Calculated properties

GeBiSb₃Te₇ [P3m1, #156]; LDA; enthalpy of formation -0.13 eV/atom
SnSSe [P21/m], -0.8% biaxial strain in the (100) plane; PBE+D3; theoretical bandgap energy 0.58 eV; vs experimental value: SnSSe (alloy, P-3m1): band gap = 1.59 eV (nanostructure, diffuse reflectance)
NaCuSe [P4/nmm, #129], ε = +2% along [110], all other strain components zero; CHGNet 0.3.0 (machine-learned potential); strain energy 1.133 meV per atom; uniaxial stress (tension positive) 0.902 GPa
ordered AlP₀.₅As₀.₅ [R3m, #160], in the Ga₂PAs lattice; GFN1-xTB (tight binding); shear modulus (VRH average) 30.22 GPa; Young's modulus (Voigt–Reuss–Hill average) 74.32 GPa; elastic modulus C11 92.28 GPa; elastic modulus C12 27.43 GPa; elastic modulus C13 19.20 GPa; elastic modulus C33 96.22 GPa
C [Fd-3m], -0.5% biaxial strain in the (111) plane; PET-OMat-S (machine-learned potential); atomic volume 5.7 Å^3/atom; vs experimental value: unstrained C (Fd-3m): volume = 5.67 Å³/atom (283 K, diffraction)
SnGeBi4Te8, sheet, +3% uniaxial strain in its plane, at right angles to a shortest lattice vector; LDA; ionization potential (IP) 5.29 eV
Mn₃Co₃Sn₂ [P4mm, #99], +2.25% uniaxial deformation along [100]; PBEsol (remark: not the ground state); DOS within ~0.2 eV of E_F 1.124 states/eV per atom; DOS spin polarization near E_F -26.97 %; largest on-site spin moment 2.690 Bohr magnetons; strain energy 2.381 meV per atom; uniaxial stress (tension positive) 2.537 GPa
Ga₆As₃PSb₂ [P1, #1]; PET-OMat-S (machine-learned potential); atomic volume 25.2 Å^3/atom
TiCr₃Al₂C₂ [P3m1, #156], sheared by +3.38% between the [11̄00] and [112̄0] axes; LDA; DOS within ~0.2 eV of E_F 0.616 states/eV per atom
VSe (vanadium monoselenide) [Fm3̄m, #225]; PBEsol (remark: not the ground state); elastic modulus C12 27.22 GPa; elastic modulus C44 1.27 GPa; largest on-site spin moment 2.429 Bohr magnetons; Hill-averaged Poisson ratio 0.399
AgGaSSe [Pc], P1 order with 50% unlike pairs; r²SCAN (remark: doubtful: it includes the strain energy of another functional's geometry); energy per atom referenced to the I212121 atomic arrangement 4.522 meV per atom
WReS₄, two-dimensional structure; PBE; DOS within ~0.2 eV of E_F 0.540 states/eV per atom
rutile (titanium dioxide), +0.5% biaxial strain parallel to (001); Buckingham (force field) (remark: without LO-TO splitting); highest-frequency Γ mode without LO–TO splitting 855 cm^-1; vs experimental value: unstrained TiO2 (rutile, P42/mnm): highest zone-centre phonon = 826 cm⁻¹ (Raman)
RuCo₄Si₁₀ [I4/mmm, #139], +2% biaxial strain parallel to (001); PET-OMat-S (machine-learned potential); strain energy 5.009 meV per atom; average in-plane stress (tensile positive) 2.750 GPa
CdZn5S4Se2 [P3m1], +0.8% uniaxial strain along [1-100]; MACE-MPA-0+D3(BJ) (machine-learned potential); strain energy 0.311 meV per atom; uniaxial stress (tension positive) 0.574 GPa
HfSe₂ (hafnium diselenide) [Pa3̄, #205]; PBE+D3(BJ); enthalpy of formation -1.05 eV/atom
CdS (cadmium sulphide) [P6₃mc, #186], at 1.5 GPa; PBE; m_e* 0.12 m0; vs experimental value: CdS (wurtzite, P63mc) at ambient pressure: electron mass = 0.21 m_e (300 K)
Ti₃Co₃Si₂Ge [P6̄, #174], -2% biaxial strain parallel to (0001); PBE; DOS within ~0.2 eV of E_F 0.672 states/eV per atom; strain energy 9.358 meV per atom; average in-plane stress (tensile positive) -6.114 GPa
β-tin silicon; LDA; DOS within ~0.2 eV of E_F 0.351 states/eV per atom; mean carrier speed at the Fermi energy 12.81 10⁵ m/s
HoAuSn [F4̄3m, #216], +3% biaxial strain parallel to (001); PBEsol; theoretical bandgap energy 0.00 eV
cubic SrTiO3 [Pm-3m], -4.5% uniaxial strain along [111]; LDA (remark: without LO-TO splitting); highest-frequency Γ mode without LO–TO splitting 601 cm^-1; vs experimental value: unstrained SrTiO3 (cubic perovskite, Pm-3m): highest zone-centre phonon = 546.1 cm⁻¹ (single crystal, 300 K, FTIR reflectivity)
ordered Cd₀.₅Zn₀.₅Se [P4̄m2, #115]; GW (G0W0 from PBE); theoretical bandgap energy 1.58 eV; vs experimental value: Cd0.5Zn0.5Se (alloy, F-43m): band gap = 2.1 eV (experimental value quoted from Adachi's 2009 compilation)
ordered CuGa₀.₅Al₀.₅S₂ [I4̄, #82]; PBEsol+D3; enthalpy of formation -0.81 eV/atom
PdIn₃ [Pm3̄m, #221]; PBEsol; atomic volume 20.5 Å^3/atom
Cs₂NiO₂ [I4/mmm, #139], -2.4% biaxial strain parallel to (001); HSEsol; magnetization M 0.40 Bohr magnetons per atom
Mn (manganese) [Fmmm, #69], at 20 GPa; LAK; magnetization M 0.00 Bohr magnetons per atom
ordered MoSeTe₀.₅S₀.₅, two-dimensional structure, +0.75% in-plane biaxial strain; PBE; work function 4.99 eV
LaSc₂S₄Br [P4/mmm, #123]; HSE06; theoretical bandgap energy 1.52 eV
GeInSbTe4 [I-4m2]; PBE; atomic volume 31.9 Å^3/atom
ordered Sc₀.₇₅Al₀.₂₅N [C2/m, #12], -1.6% biaxial strain parallel to (001); r²SCAN; strain energy 8.493 meV per atom; average in-plane stress (tensile positive) -8.259 GPa
Mg4SnSiO8 [P3m1], +1% uniaxial strain along [0001]; PBEsol; lowest zone-centre optic mode frequency (negative when imaginary) 93.62 cm^-1; one-third of the trace of the high-frequency dielectric tensor 3.254; static refractive index n(0) averaged over directions 1.804; extraordinary minus ordinary refractive index 0.069
ordered Ge₀.₂₅Si₀.₇₅ [Pmn2₁, #31]; GW (G0W0 from PBE); theoretical bandgap energy 1.00 eV